compound, symmetry, system, functional, remark, result, lab value
Ga3AlBi3N, Pmm2, -, DFT-r2SCAN, -, crystallographic density D_x 7.566 g/cm^3; average distance from each atom to its closest neighbor 2.397 angstrom; length of lattice vector a 3.342 angstrom; lattice parameter b 9.386 angstrom; lattice parameter c 6.136 angstrom; average Bi-site bond length (4 nearest neighbors) 2.885 angstrom, -
Hg₈SeTe₇, P3m1, -, PET-OMat-S (machine-learned potential), -, ΔH_f -0.16 eV/atom, -
Ti₃HfAl₂C₂, P3m1, -, OFR2, -, ΔH_f -0.78 eV/atom, -
PdNi₂InSb, P3m1, -, DFT-r2SCAN, -, lowest zone-center optical phonon frequency (negative if imaginary) 87.06 1/cm, -
CdZn₂S₂Se, C222, "biaxial ε_∥ = +1.5%, (001) plane", HISS, -, calculated minimum direct energy gap 2.363 eV; E_strained − E_unstrained 3.396 meV/atom; average in-plane stress (tensile positive) 1.776 GPa, -
Sn2Ge3SiN8, R3m, -1.5% uniaxial strain along [0001], r2SCANh, -, calculated minimum direct energy gap 2.876 eV, -
Ba₄SrO₅, I4/m, shear strain of +1.12% between the [110] and [001] directions, MACE-MPA-0 (machine-learned potential), -, E_strained − E_unstrained 0.288 meV/atom; τ 0.392 GPa, -
WTi2S5Te, P3m1, on the lattice of WMo2S5Te, r2SCAN+D3(BJ), -, DOS within ~0.2 eV of E_F 0.387 states/eV per atom; spin polarization near E_F 35.16 %; largest single-site spin moment (m_max) 0.489 Bohr magnetons, -
ZrGe4SiN8, R3m, -, HISS, -, calculated minimum direct energy gap 3.417 eV, -
Sr2OBrI, C2/m, -, DFT-PBEsol, without LO-TO splitting, maximum zone-center phonon frequency (no LO-TO splitting) 458 1/cm, -
Na₂YInO₄, P2/m, -, DFT-HSE06, without LO-TO splitting, maximum zone-center phonon frequency (no LO-TO splitting) 531 1/cm, -
NaLiAl₂Te₄, I4̄, -, DFT-HSE06, -, lowest zone-center optical phonon frequency (negative if imaginary) 44.70 1/cm, -
boron monophosphide (BP), Fmm2, -, rVV10, -, max. Γ phonon freq. (computed cell) 949.3 1/cm, -
Ca₄SeTe₃, Cmmm, [010] axis strained uniaxially by +3%, DFT-PBEsol, -, calculated VBM–CBM gap 1.41 eV, -
In₄GaSb₃As₂, R3m, -, PET-MAD-S 1.6 (machine-learned potential), -, bulk modulus B_0 48 GPa, -
trigonal elemental selenium, P3₁21, shear strain of +3.38% between the [0001] and [11̄00] directions, r2SCAN+D3(BJ), -, E_strained − E_unstrained 2.190 meV/atom; τ 0.774 GPa, -
iodine(III) fluoride (IF₃), Cmc2₁, -, HSE06+D3(BJ), doubtful: the cell's symmetry or starting geometry may have kept it from a lower structure, lowest zone-center optical phonon frequency (negative if imaginary) 35.73 1/cm, -
InAsSSe₃, P1, -, DFT-PBEsol, -, hole eff. mass (directional harmonic avg.) 0.297 mₑ; G_VRH 10.04 GPa; polycrystalline Young's modulus (Hill) 25.95 GPa; Poisson's ratio ν_H in the Hill approximation 0.293; polycrystalline P-wave velocity 2.704 km s⁻¹, -
TiReSn₂S₈, C2/m, in the ZrReSn₂S₈ lattice, DFT-PBEsol, -, lowest zone-center optical phonon frequency (negative if imaginary) -60.71 1/cm, -
bismuth orthoarsenate (BiAsO₄), Pbcn, -, DFT-r2SCAN, -, effective mass of electrons 0.70 mₑ, -
Ca₃SeTe₂, P3̄m1, -, PBEsol+D3(BJ), -, effective mass of electrons 0.37 mₑ, -
LiCdInSe₃, Cm, "biaxial ε_∥ = -1.2%, (001) plane", DFT-r2SCAN, -, atomic volume 26.8 Å³ per atom, -
Zr₂WTi₃, R3̄m, -, DFT-HSE06, -, calculated VBM–CBM gap 0.00 eV, -
Sn₄GeSi₃, Cm, -, r2SCAN+rVV10, -, hole eff. mass (directional harmonic avg.) 0.083 mₑ; energy relative to the composition-weighted average of Ge₅Si₃ and Sn₅Si₃ in their Cm forms 9.131 meV/atom, -
bulk Janus 3R-MoSSe, -, at 2 gigapascals, rev-vdW-DF2, -, atomic volume 18.4 Å³ per atom, -
CaMg₅Sb₄, P3̄m1, -, DFT-PBEsol, doubtful, mean electronic dielectric constant ε_∞ 12.33; mean long-wavelength refractive index 3.512, -
thallium metaniobate (TlNbO₃), R3m, -, TASK, -, effective mass of electrons 1.29 mₑ, -
Mg₃Y₆Cu₂Ni, Cmmm, "biaxial ε_∥ = -1%, (010) plane", PET-OMat-S (machine-learned potential), -, atomic volume 23.6 Å³ per atom, -
In₄Co₄BiSb₃, P4̄3m, -, revTPSS, doubtful: it includes the strain energy of another functional's geometry, ΔH_f 0.02 eV/atom, -
gallium monosulfide (GaS), R3m, "biaxial ε_∥ = +3%, (0001) plane", r2SCAN+D4, -, atomic volume 22.4 Å³ per atom, unstrained GaS (P63/mmc): volume = 21.57 Å³/atom (diffraction)
CaTiPt₂Al, I4̄m2, -, MACE-MPA-0 (machine-learned potential), -, elastic tensor component C44 29.98 GPa; Poisson's ratio ν_H in the Hill approximation 0.366; polycrystalline P-wave velocity 3.980 km s⁻¹; polycrystalline transverse sound velocity 1.831 km s⁻¹; Debye temperature from elastic constants 228.6 K, -
In₆P₃As₂Sb, Pmm2, -, DFT-PBEsol, -, Debye temperature from elastic constants 248.3 K, -